We ran PBEsol on Ag-site Li (site 2 of 2) in Cu2AgCo2 (No. 156) (Li doping level: 25%) and found that its lattice constant a is 2.566 Å, its lattice constant c is 20.92 Å, its mean distance from the doped site to its 12 nearest neighbours is 2.619 Å and its change in volume per atom is -1.856 %.
When N-site C (next to 6 Sc) in ordered Sc0.75In0.25N (No. 221) (C doping level: 3.12%) is calculated with HSE06 (remark: doubtful: the k-mesh, or the interpolation on it, may be too coarse), the calculated widest gap near the Fermi level is 0.734 eV, the net spin moment of the cell is 1 μB and the largest spin moment on one atom is 0.225 μB.
When a neutral vacant Mo site (next to 3 Se and 3 Te) in ordered MoS0.5SeTe0.5 (No. 187) (36 atoms/cell) is calculated with rVV10, the net spin moment of the cell is 0.085 μB and the largest spin moment on one atom is 0.017 μB.
We ran PET-MAD-S 1.6 (machine-learned potential) on Sr-site La in GaNiMgSr (No. 160) (1 in every 8 substituted) and found that its substitution energy is -0.3 eV.
When La-site Ba in La2SrS2F4 (No. 139) (1 in every 10 substituted) is calculated with PBEsol, the substitution energy is 2.4 eV.
When an InZnAgTe3(010) slab (No. 8) (slab thickness = 8.9 Å) is calculated with vdW-DF3-opt1, the calculated smallest direct gap is 1.141 eV.
When PtRuO4 (No. 109) is calculated with r²SCAN+D3(BJ), the density of states within about 0.4 eV of the Fermi level is 0.424 states/eV per atom.
When Ag-site Pd (next to 8 Ag and 4 Al) in AlAg3 (No. 15) (1 in every 24 substituted) is calculated with r2SCAN, the substitution energy is -1.0 eV.
We ran vdW-DF-cx on B2PSb (No. 160) and found that its calculated band gap is 0.4 eV.
We ran r2SCAN on a neutral vacant Co site in NiCo4Si5 (No. 83) (30 atoms/cell) (remark: doubtful: the cell may not be fully relaxed) and found that its density of states within about 0.4 eV of the Fermi level is 0.400 states/eV per atom, its spin polarisation near the Fermi level is -7.38 %, its net spin moment of the cell is 2.457 μB and its largest spin moment on one atom is 0.515 μB.
We ran r²SCAN0 on O-site F (next to 2 Ge) in AlYGeO5 (No. 55) (1 in every 20 substituted) and found that its calculated widest gap near the Fermi level is 4.315 eV, its calculated gap between filled and empty levels is 1.443 eV, its net spin moment of the cell is 1 μB and its largest spin moment on one atom is 0.126 μB.
When a neutral vacant K site (10-fold site) in W2K4OCl10 (No. 139) (34 atoms/cell) is calculated with LDA, the density of states within about 0.4 eV of the Fermi level is 0.622 states/eV per atom.
We ran r²SCAN+SOC on the (11-20) surface of CsIBr2 (R-3m) (12.8 Å film) and found that its ionization energy is 6.0 eV.
When Sc substituting for Y in YAu4Zn3 (R-3m) (1 in 4) is calculated with r²SCAN+SOC, the density of states within about 0.4 eV of the Fermi level is 0.358 states/eV per atom.
We ran HSE06 on Al2RbKAs2O (No. 2) and found that its calculated band gap is 2.6 eV.
When a Mo4V(001) slab (No. 12) (slab thickness = 10.7 Å) is calculated with r²SCAN+SOC, the density of states within about 0.2 eV of the Fermi level is 0.718 states/eV per atom.
We ran HSE06 on a slab cut parallel to the (010) plane of Zn2CuRh3 (≈13-Å-thick layer, film plane {110} in the underlying cubic frame, outermost Cu exchanged for Ni) (remark: doubtful) and found that its magnetic moment is 0.3 μB per atom.
When a neutral Hf-on-Zr antisite (site 2 of 2) in Hf2Zr2TiS10 (Cm) (30-atom cell, from the pure elements) is calculated with OFR2 (remark: doubtful: it includes the strain energy of another functional's geometry), the formation energy is -0.1 eV.
We ran PBEsol+SOC on a V2TaN(001) slab (No. 12) (slab thickness = 5.6 Å) and found that its work function is 3.6 eV.
We ran r²SCAN+D3(BJ) on Sb-site Sn in BiZr6Sb (No. 200) (1 in every 8 substituted) and found that its density of states within about 0.4 eV of the Fermi level is 1.224 states/eV per atom.
When ordered Cr3Sn0.75Si0.25 (No. 202) is calculated with MACE-MPA-0 (machine-learned potential), the bulk modulus is 170 GPa.
In the lab, bulk UO3 (P21) shows a band gap of 2.17 eV (experimental value quoted from Idriss). When an eta-UO3(100) slab (slab thickness = 13.0 Å) is calculated with N12, the calculated smallest direct gap is 1.762 eV.
We ran HSE06 on the (100) surface of HfNbAu (P4/nmm) (3.4 Å film) and found that its work function is 3.7 eV.
When an AlTi3(001) slab (No. 59) (slab thickness = 10.1 Å) is calculated with r2SCAN, the mean distance to the nearest neighbour is 2.696 Å, the distance between the film's outermost nuclei is 8.342 Å and the shortest distance between two atoms is 2.539 Å.
We ran PBEsol on Cu6Pt5Ni3Co2 (No. 1) and found that its magnetic moment is 0.3 μB per atom.
We ran r2SCAN on a SnPtLu(10-10) slab (No. 189) (slab thickness = 6.4 Å) and found that its surface energy is 1.4 J/m².
When a neutral vacant Ni site in NiTaSi (No. 189) (27 atoms/cell) is calculated with r2SCAN, the density of states within about 0.4 eV of the Fermi level is 0.575 states/eV per atom.
We ran HSE06 on Ca-site Na in ordered CsCaP0.5As0.5 (No. 99) (1 in every 8 substituted) (remark: doubtful: it includes the strain energy of another functional's geometry) and found that its substitution energy is 2.4 eV.
We ran PBEsol on InScS2 (No. 194) and found that its lowest optical phonon at the zone centre (negative if imaginary) is 36.93 cm⁻¹.
When Zn8Se4TeS3 (R3m) is calculated with SevenNet-0+D3(BJ) (machine-learned potential), the elastic Debye temperature is 243.3 K.
When an InCdSbS(11-20) slab (No. 160) (slab thickness = 11.0 Å) is calculated with HSE06, the electron affinity is 3.8 eV.
We ran PBEsol on AlCuMg2 (No. 99) and found that its volume is 17 Å³ per atom.